According to GGA-PBEsol, trigonal BaCo₂F₆ in P3̄1m (uniaxial strain ∥ [112̄0]: +0.8%) has a magnetization M of 0.67 Bohr magnetons per atom.
At the PBEsol+SOC level, rhombohedral RuCuBi₂O₆ in R3 (at 4 GPa) (remark: not the ground state; doubtful: the run may have ended in a false, metastable or unconverged electronic or spin state) shows a magnetization M of 0.00 Bohr magnetons per atom.
At the DD-r²SCANH level, rhombohedral CrSbF₆ in R3̄ shows a magnetization M of 0.38 Bohr magnetons per atom.
According to optB88-vdW, hexagonal Fe₃N (triiron nitride) in P6₃22 has a magnetization M of 1.40 Bohr magnetons per atom. Experimentally, Fe3N (P6322) has a saturation moment per atom of 1.5 μB (ε).
At the GGA-PBEsol level, tetragonal Co₂Ni₃Ag in P4/mmm (-1.5% equibiaxial strain in (001)) shows a magnetization M of 0.86 Bohr magnetons per atom.
At the SOGGA level, monoclinic MgV₂Te₄ in C2/m shows a magnetization M of 0.57 Bohr magnetons per atom.
At the HISS level, tetragonal NaErO₂ in I4₁/amd shows a magnetization M of 0.75 Bohr magnetons per atom.
According to r²SCAN, L10 CoPt in P4/mmm has a magnetization M of 1.21 Bohr magnetons per atom. In experiments on CoPt (P4/mmm), the net moment is 1.2 μB/atom.
At the HISS level, tetragonal Fe₆GaGe in P4/mmm shows a magnetization M of 2.30 Bohr magnetons per atom.
According to GGA-PBEsol, Cs2NaLiMn2Te4 in C222 (remark: not the ground state) has a magnetization M of 1.00 Bohr magnetons per atom.
At the GGA-PBEsol level, tetragonal YMn₂Si₂ in I4/mmm (using the ScMn₂Si₂ cell parameters) shows a magnetization M of 0.64 Bohr magnetons per atom.
According to PBEsol+U, tetragonal Sr₂Mn₃As₂O₂ in I4̄m2 (using the Ba₂Mn₃As₂O₂ cell parameters) has a magnetization M of 0.55 Bohr magnetons per atom.
According to TASK, tetragonal Sc₃CoPd₂ in P4/mmm has a magnetization M of 0.10 Bohr magnetons per atom.
According to GGA-PBEsol, orthorhombic Mn₃Co in Pmmm (remark: doubtful) has a magnetization M of 0.10 Bohr magnetons per atom.
According to LDA, orthorhombic Co₄Ni in Immm (+2.4% equibiaxial strain in (100)) has a magnetization M of 1.41 Bohr magnetons per atom.
According to r²SCAN, CsCl-type CoHf has a magnetization M of 0.49 Bohr magnetons per atom.